Computed values

| compound | space group | case | method | remark | result | experimental value |
|---|---|---|---|---|---|---|
| Li3N | P6/mmm | +2% biaxial strain in the (0001) plane, other dimensions held | r2SCAN | - | lowest optical phonon frequency at Γ (imaginary shown as negative) 69.27 cm^-1; average electronic part of the relative permittivity 5.129; directionally averaged long-wavelength refractive index 2.265 | unstrained Li3N (P6/mmm): refractive index = 2.12 (at 589 nm, only one index listed) |
| CuAu-ordered Ga2AsP | P-4m2 | - | GW (G₀W₀@LDA) | - | calculated direct gap Eg,dir 1.603 eV | GaP0.5As0.5 (alloy, F-43m): smallest direct gap = 2.04 eV (polycrystal, 1e+17 carriers per cm³, 300 K, electroreflectance) |
| CrMo2WN4 | P3m1, #156 | -1.5% biaxial strain in the (0001) plane, other dimensions held | MACE-MPA-0 (machine-learned potential) | - | elastic strain energy 13.27 meV atom⁻¹; direction-averaged in-plane stress σip (positive for tension) -15.33 GPa | - |
| InSc2N3 | P-3m1, #164 | -2.4% biaxial strain in the (0001) plane | HSE03 | - | calculated bandgap energy 1.74 eV | - |
| wurtzite zinc telluride | P6_3mc, #186 | -0.5% biaxial strain in the (0001) plane | PBE+D3(BJ) | - | calculated bandgap energy 1.33 eV | ZnTe (P63mc): band gap = 2.3 eV (nanostructure, micro-photoluminescence of single nanowires at room temperature) |
| Co3Ag | I4/mmm | spins ferromagnetic | PBEsol | doubtful: it includes the strain energy of another functional's geometry | enthalpy of formation 0.37 eV atom⁻¹ | - |
| AuCs3Te | P6_3/mmc, #194 | at 4 GPa | HSE06@PBE | - | calculated direct gap Eg,dir 0.896 eV | - |
| Ti2SrPbO6 | P4mm, #99 | - | PBEsol | - | hole effective mass mh* harmonically averaged over directions 1.481 m₀ | - |
| Zn8S5Se3 | P3m1, #156 | +3% biaxial strain in the (0001) plane, other dimensions held | PBEsol | - | mean nearest-neighbour distance 2.381 Å; minimum first-shell coordination distance d_min of S 2.343 Å; longest S bond length in the first coordination shell 2.404 Å | - |
| Mn2PI | Cm, #8 | -3% uniaxial strain along [100] | PBE+U | - | magnetic moment 0.00 μ_B/atom | - |
| TaGaCGe | R3m, #160 | - | PBEsol | - | volume per atom 16.1 Å3/atom | - |
| MoWGeSi3 | Amm2, #38 | +3% uniaxial strain along [100] | PBE | - | longest Mo bond length in the first coordination shell 2.701 Å; average strain perpendicular to the loading direction -0.386 % | - |
| TiHfS6 | - | 2D form, -1% biaxial strain in its plane | PBEsol | - | electron band mass 0.48 m₀ | - |
| VTaSe5 | I4mm, #107 | - | r2SCAN | doubtful: it includes the strain energy of another functional's geometry | enthalpy of formation -0.31 eV atom⁻¹ | - |
| cadmium pyrovanadate | C2/m, #12 | - | r2SCAN | - | hole effective mass mh* harmonically averaged over directions 2.073 m₀ | - |
| Al5InN5Sb | P3m1, #156 | - | r2SCAN | - | DOS within ~0.4 eV of EF 0.111 states/eV per atom | - |